First-principles data

[r2SCAN+SOC] monoclinic VLaO4, gadolinium-for-vanadium substitution (Gd_V), 1 of 4 replaced: computed widest gap near the Fermi level = 1.292 eV, computed gap between filled and empty levels = 0.954 eV [experimental value: undoped VLaO4 (monoclinic monazite, P21/c): band gap = 3.5 eV (powder)]
[DFT-PBEsol] Al2RhLa (Cmcm): elastic Debye temperature = 304.2 K
[PET-MAD-S 1.6 (machine-learned potential)] AlIrF6 (R-3): volume = 11.3 Å³ per atom
[DFT-HSE06] Nb3Hf2C2N3(100) (C2/m), 9.2 Å slab: density of states within about 0.2 eV of the Fermi level = 0.378 states/eV per atom
[DFT-PBEsol] IrMn2N(11-20) (P-6m2), 9.2 Å slab (remark: doubtful): net moment = 0.22 μB per atom
[rVV10] Hf3TiS2Se6 (C2/m) (remark: doubtful: the gap is so narrow that the bands may be crossed or inverted): computed smallest direct gap = 0.075 eV
[DFT-r2SCAN] TiRhPdCu (Pmmm), neutral Ti vacancy, 32-atom cell, from the pure elements: defect formation energy = 3.04 eV
[DFT-PBEsol] In2Ga4AlSb7 (Imm2), Te substituting for Sb (next to 1 Ga and 3 In), 1 in 14 (remark: doubtful: it includes the strain energy of another functional's geometry): substitution energy = -0.03 eV
[DFT-r2SCAN] Hf3ZrSb2As2 (P3m1), neutral Sb vacancy (next to 6 Hf), 32-atom cell: mean outward shift of the defect site's first shell of neighbours = 0.038 Å, largest shift of a host atom = 0.053 Å
[SG4] CuAgTeO(100) (P4/nmm), 5.6 Å slab: work function = 4.85 eV
[optPBE-vdW] Sc4ZrTaCo6 (I4/mmm): energy of formation = -0.37 eV per atom
[DFT-PBEsol] Ga2La (P6/mmm): volume = 23.1 Å³ per atom [experimental value: volume = 23.79 Å³/atom (diffraction)]
[DFT-r2SCAN] Ga3In2AsSb4(11-20) (R3m), 6.6 Å slab: surface energy = 0.53 J/m²
[DFT-PBEsol] AlNi2Mo(110) (P4/mmm), 3.8 Å slab: density of states within about 0.2 eV of the Fermi level = 0.827 states/eV per atom
[DFT-r2SCAN] GaMoTa2 (P4/mmm): density of states within about 0.4 eV of the Fermi level = 0.529 states/eV per atom
[MACE-MPA-0 (machine-learned potential)] CrPt (P4/mmm), neutral Pt-on-Cr antisite, 32-atom cell, Cr-rich (remark: not the ground state): defect formation energy = -0.07 eV